First-principles data

r²SCAN run on monoclinic ordered TiSi0.5Ge1.5 (space group C2), (100) slab, 8.7-Å-thick slab finished: work function = 4.3 eV
PBE+D3 run on rhombohedral Bi2Te2Se (space group R-3m), nanosheet, 3L finished: computed lowest direct bandgap = 0.386 eV [measured: bulk Bi2Te2Se (kawazulite, rhombohedral tetradymite-type, R-3m): band gap 0.3 eV (single crystal, 295 K, infrared reflectance with Kramers-Kronig analysis)]
r²SCAN run on rhombohedral ZrVN2 (space group R-3m), (10-10) slab, 4.5-Å-thick slab finished: work function = 3.9 eV
GGA-PBEsol run on molybdenum (Mo), (111) slab, 9.9-Å-thick slab finished: surface energy σ = 3.4 J/m² [measured: Mo (bcc, Im-3m): mean surface energy 2.2 J/m²]
r²SCAN run on cubic AlB3N4 (space group P-43m) finished: highest zone-center phonon frequency of the computed cell = 1042 1/cm, alloy formation enthalpy from the F-43m parent compounds BN and AlN = 306.9 meV/atom
GGA-PBEsol run on tetragonal Y3Au2 (space group P4/mbm), (100) slab, 4.0-Å-thick slab finished: density of electronic states g(E) within roughly 0.2 eV on either side of the Fermi level = 1.120 states/eV per atom
PBE+D3(BJ) run on trigonal ordered WS0.25Se1.75 (space group P3m1), vanadium incorporated on the W sublattice (site 3 of 4), 1/12 substitution finished: ΔE_sub = -0.3 eV
PET-OMat-S+D3(BJ) (machine-learned potential) run on berndtite (tin disulfide) (space group P-3m1), nanosheet, 1-layer slab finished: energy of cleavage = 0.3 J/m²
LDA run on MoPtS3Se (space group Pm) finished: net spin moment = 0.0 μB/atom
LDA run on orthorhombic WMo2 (space group Fmmm), (001) slab, 20.0-Å-thick slab finished: work function = 4.5 eV
GGA-PBE run on orthorhombic TaWO4 (space group Cmmm), (010) slab, 14.2-Å-thick slab finished: work function = 4.9 eV
MACE-MPA-0 (machine-learned potential) run on AuAl (space group P21/m) (remark: doubtful) finished: mean atomic volume = 18 Å³ per atom
r²SCAN run on rhombohedral CoCuSi4 (space group R-3m), Ag incorporated on the Cu sublattice (AgCu), 1/4 substitution finished: ΔE_sub = 1.7 eV
LDA run on Nb2WMoS8 (space group P-6m2), Sb substituting for S (site 1 of 4), 1 in 24 finished: density of electronic states g(E) within roughly 0.4 eV on either side of the Fermi level = 0.382 states/eV per atom
r²SCAN run on hexagonal ordered Ta0.5Nb0.5C (space group P-6m2) finished: a = 3.696 Å, c-axis length = 4.426 Å
HSE run on tetragonal Ba4In2S5Te2 (space group P4/mbm), neutral missing In atom (VIn), 26-atom simulation cell finished: computed maximum gap around the Fermi energy = 1.255 eV, computed HOMO-LUMO gap = 0.680 eV, net μ_spin per cell = 2.999 Bohr magnetons, maximum spin magnetic moment on a single atom = 0.431 Bohr magnetons
GGA-PBEsol run on scheelite-type silver perrhenate, neutral missing Ag atom (VAg), 24-atom simulation cell finished: net μ_spin per cell = 0.999 Bohr magnetons, maximum spin magnetic moment on a single atom = 0.203 Bohr magnetons
PBE+D3(BJ) run on InGaS2 (space group P3m1), sheet, 1 layer finished: computed band gap = 2.0 eV
GGA-PBEsol run on orthorhombic Pd3Cu3In2 (space group Pmm2), Au incorporated on the Cu sublattice (AuCu) (site 3 of 3), 16.7% Au doping finished: density of electronic states g(E) within roughly 0.4 eV on either side of the Fermi level = 0.314 states/eV per atom
HSE run on Bi2Se3, sheet finished: EA = 4.9 eV
GGA-PBEsol run on rhombohedral ScZnInO4 (space group R3m), (11-20) slab, 3.4-Å-thick slab finished: IP = 5.9 eV
BLYP run on FeCoPt2 (space group Pmmm), (110) surface, 6.5 Å film finished: density of electronic states g(E) within roughly 0.2 eV on either side of the Fermi level = 1.005 states/eV per atom, spin polarization around the Fermi energy = -64.77 %, maximum spin magnetic moment on a single atom = 3.118 Bohr magnetons
vdW-DF-C09 run on indium antimonide (InSb) finished: mean atomic volume = 35 Å³ per atom [measured: volume 33.98 Å³/atom (diffraction)]
PBE+D3(BJ) run on tetragonal germanium disulfide (GeS2) (space group P42/nmc), neutral Ge-on-S antisite defect (GeS), 24-atom simulation cell finished: average outward movement of the atoms coordinating the defect site = -0.056 Å, maximum host-atom displacement Δr_max = 0.427 Å
GGA-PBEsol run on orthorhombic Ta3Hf4TiSi8 (space group Pmm2) (remark: doubtful: it includes the strain energy of another functional's geometry) finished: alloy formation enthalpy from the Pmm2 parent compounds Ta3Ti5Si8 and Ta3Hf5Si8 = 5.640 meV/atom
r²SCAN run on orthorhombic copper germanium selenide, (100) slab, 8.0-Å-thick slab (remark: doubtful: it includes the strain energy of another functional's geometry) finished: surface energy σ = 0.3 J/m²
HSE06@PBE run on tetragonal cesium tetrachloropalladate(II) (Cs2PdCl4) (space group P4/mmm), In incorporated on the Pd sublattice (InPd), 1/4 substitution finished: computed maximum gap around the Fermi energy = 2.150 eV, computed HOMO-LUMO gap = 1.031 eV, net μ_spin per cell = 1 Bohr magnetons, maximum spin magnetic moment on a single atom = 0.221 Bohr magnetons
GGA-PBEsol run on tetragonal ordered PbZr0.5Ti0.5O3 (space group I4mm) (remark: doubtful: it includes the strain energy of another functional's geometry) finished: alloy formation enthalpy from the P4mm parent compounds PbTiO3 and PbZrO3 = 4.147 meV/atom
PBE+D3 run on orthorhombic barium carbonate (BaCO3) (space group Pnma), (001) slab, 8.9-Å-thick slab finished: IP = 4.0 eV
GGA-PBEsol run on NiSiAs (space group F-43m), Sn substituting for Si, 1 in 8 finished: ΔE_sub = 0.4 eV
r²SCAN run on triclinic ordered In0.25Ga0.75P0.75Sb0.125As0.125 (space group P1) finished: harmonic average of the effective mass of holes over crystal directions = 0.174 m_e, alloy formation enthalpy from the P1 parent compounds InGa3P3As and InGa3P3Sb = 3.015 meV/atom
LDA run on monoclinic ordered GeS0.5Se0.5 (space group Cm), (010) slab, 3.8-Å-thick slab finished: IP = 5.3 eV [measured: GeS0.5Se0.5 (alloy, Pnma): ionisation energy 5.6 eV (XPS)]